Simulation summary

## Na2PbF6 (P42/mnm)
r2SCAN+rVV10, averaged at 300 K results
direction-averaged hole mass: 7.50 m_0

## Cd₃Te₂Cl₂ (I2₁3, #199)
r2SCAN+rVV10 results
enthalpy of formation: -0.83 eV/atom

## ZrGaSn (Cmmm, #65)
r2SCAN meta-GGA results
cell volume per atom: 20.6 Å³ per atom

## NV⁻ in 3C-SiC at (+2, +2, +2)% strain, 0.53% ¹³C and 3.8% ²⁹Si
r2SCAN hyperfine tensors in a cluster-correlation expansion (single nuclei) results
Ramsey dephasing time: 0.632 µs

## RbBr₂F (P-6m2, #187)
an optimally tuned hybrid (PBE-based) results
optimally tuned short-range exact-exchange fraction: 45.1 %
Wannier spread Ω of the orbital used for tuning: 1.59 Å²

## NbRh3 (P63/mmc), (10-11) surface
DFT (PBE) results
work function: 4.43 eV

## silicon (111) surface strained by −0.5% with iodine on two-thirds of its sites and hydrogen on the rest
DFT (PBEsol) results
E_grafting: -0.435 eV per site

## Cu2O, doped with 10^19 cm⁻³ Li, grown at 1100 °C with anion share 0.4
Our DFT code (r2SCAN) results
log10(compensating charge concentration [cm^-3]): 17.31

## As-doped ZnTe (10^16.7 cm⁻³) grown at 650 °C with an anion share of 0.2
VASP (PBEsol with hybrid band edges) results
log10 of the hole concentration in cm⁻³: 16.67
log10(compensating charge concentration [cm^-3]): 12.99
log10 of the solid solubility limit in atoms/cm³: 18.76
supersaturation expressed as a chemical potential difference: -0.746 eV

## TlH₄F₅ (I4₁/a, #88)
r2SCAN+rVV10 results
self-trapped hole (STH) binding energy: 1.70 eV
STH level depth: 3.68 eV

## ZnMo2S7 (P-421m)
r2SCAN+rVV10 results
net magnetic moment μ: 0.00 μB per atom

## P-doped ZnTe (10^17 cm⁻³) grown at 400 °C with an anion share of 0.5
VASP (PBEsol with hybrid band edges) results
remark: an upper limit
log10(compensating charge concentration [cm^-3]): 12

## gallium monoiodide (GaI) (Fm-3m, #225)
r2SCAN+rVV10 results
enthalpy of formation: -0.27 eV/atom

## Al₂Ga₂As₃P with a thickness of 1.4 µm and a doping concentration of 1 × 10¹⁵ cm⁻³
VASP (PBE) results
breakdown voltage (BV): 52.3 V
log10 of the tunneling current density at breakdown: -16 A/cm²
electron ionization threshold E_th: 2.55 eV

## three-coordinate F next to Si in the HfO₂ layer of a HfO₂ (6 nm)/SiO₂ (3 nm) gate stack
VASP (PBEsol, Makov-Payne) results
binding energy (BE): 0.346 eV
MW: 2.68 V
log₁₀(t_ret/s): 3.11
log10 erase time (s): -4.28

## rock salt yttrium monotelluride, compare: structure
RPBE against the same structure results
E − E_ref (RPBE, ref: lower-energy structure in the trial report): 39 meV/atom

## Ir3Au/Ru(0001) at −1% strain, 130 °C, 10000 Pa
RPBE results
minimum site-exchange energy with the second layer: 0.19 eV
OH + H activation energy (E_a): 0.49 eV

## sodium-doped SnS with a dopant concentration of 10^19.95 cm⁻³, annealed at 350 °C after growth at 700 °C, an anion share of 1 and a hydrogen partial pressure of 10^−4 bar
HSE (33% exact exchange) results
remark: hydrogen from H2 or its compound with the anion, whichever gives it the lower chemical potential
acceptor level measured from the valence-band edge: 0.00140 eV

## Ta₇Mo₂Hg (P4/nmm, #129), (001)-oriented surface
r2SCAN+rVV10 results
work function: 4.51 eV

## BCl₃ at 100 °C
B3LYP-D3(BJ) results
transition-state energy on oxide: 0.34 eV
reaction energy ΔE on oxide: -0.72 eV

## Ca₂ZnN₂ (I4/mmm, #139)
r2SCAN+rVV10 results
enthalpy of formation: -0.91 eV/atom
lab value: formation enthalpy -378.9 kJ/mol (powder, high-temperature oxide melt drop solution calorimetry)

## orthorhombic copper zinc germanium sulfide
r2SCAN meta-GGA results
ρ_calc: 4.41 g/cc
energy above the lowest-energy combination of other phases: 0 meV/atom
cohesive energy: 3.68 eV/atom
lab value: density 4.37 g/cm³ (orthorhombic)

## LiMgPd (Amm2), no spin
r2SCAN meta-GGA results
computed energy gap: 0.00 eV

## Gd3Y2Pt2Ge (I-42m)
r2SCAN meta-GGA results
cell volume per atom: 24.9 Å³ per atom

## NaHoAl₄C₄ (P-3m1, #164)
r2SCAN meta-GGA results
enthalpy of formation: -0.30 eV/atom

## Cu/Cu(100) at +2% strain, 365 K and 0.02 ML/s
PBE barriers and bonds in kinetic Monte Carlo results
log10 of the island density in cm⁻²: 12.39
uncovered seed fraction at 1 ML: 4.43 %

## β-tungsten monoboride (Cmcm, #63), (111)-oriented surface
r2SCAN meta-GGA results
γ_surf: 2.32 J m-2

## NpOSe (P4/nmm, #129)
r2SCAN meta-GGA results
cell volume per atom: 17.7 Å³ per atom
lab value: volume 17.31 Å³/atom (100 K, diffraction)

## Cu3Br2Cl (Imm2)
HSE06 hybrid DFT results
computed smallest direct gap: 2.29 eV

## Na₃Dy₅Cl₁₈ (P3, #143)
r2SCAN meta-GGA results
remark: 4f moments left out
net magnetic moment μ: 0.00 μB per atom

## BaIr₂Ga₂ (I4/mmm, #139)
r2SCAN meta-GGA results
ρ_calc: 10.68 g/cc
cohesive energy: 4.97 eV/atom
N(E_F): 0.23 per eV per atom

## A-type NiSi₂/Si with Al on 1/3 of the sites in plane 1 at a doping level of 3 × 10²⁰/cm³
Our DFT code (r2SCAN) results
n-type Schottky barrier height: 0.775 eV
depth of the Fermi energy within the bands of the slab itself: 0.015 eV
log10 of the p-type specific contact resistivity: -9.18 Ω cm²